Computed values

With DFT-LDA, we obtain for Bi1 Sb1 Te3 [Cm, No. 8] (remark: doubtful: it includes the strain energy of another functional's geometry) an enthalpy of formation of -0.1 eV atom⁻¹.
With AM05, we obtain for rock-salt SnSb a density of states N(E) averaged over approximately EF ± 0.2 eV of 0.432 states/eV per atom and a mean carrier speed at the Fermi energy of 13.76 10⁵ m/s.
With DFT-LDA, we obtain for Cu3Ga [Pm-3m] (on the lattice of Ni3Ga) a lowest zone-center optical phonon frequency (negative if imaginary) of 195.8 1/cm.
With GGA-PBE, we obtain for Mg3ZnO4 [Imma] a cell volume per atom of 10 Å³/atom.
Calculations on S2 Se1 Zn3 [I-4m2, No. 119] (-1.5% (001) biaxial strain, out-of-plane dimension fixed) with GGA-PBEsol yield an electron effective mass of 0.15 m₀.
Calculations on Ga3AlO6 [Cm] (+1.6% uniaxial strain along [010], other dimensions held) with GGA-PBE yield a strain energy per atom of 2.428 meV atom⁻¹ and a uniaxial stress σ (positive in tension) of 4.943 GPa.
Calculations on B1 Sb1 [F-43m, No. 216] with CHGNet 0.3.0 (machine-learned potential) yield a cell volume per atom of 18 Å³/atom.
Calculations on wurtzite GaN [P63mc, No. 186] with GGA-PBEsol yield a cell volume per atom of 11 Å³/atom. When GaN (P63mc) is measured, the volume is 11.52 Å³/atom (diffraction).
Calculations on Pb4 S2 Se1 Te1 [Cmmm, No. 65] (under uniaxial strain of +2% in the [010] direction) with r2SCAN0 yield a calculated bandgap of 1.3 eV.
Calculations on β-MoGe2 (-0.5% isotropic strain within the (001) plane) with GGA-PBE yield a lowest zone-center optical phonon frequency (negative if imaginary) of 187.5 1/cm.
With MACE-MPA-0 (machine-learned potential), we obtain for Ge1 O8 Sn1 Zr2 [Cmm2, No. 35] a cell volume per atom of 12 Å³/atom.
Calculations on Mg1 O6 Sr2 W1 [I4/m, No. 87] (-1% isotropic strain within the (001) plane) with r2SCAN meta-GGA yield a cell volume per atom of 12 Å³/atom.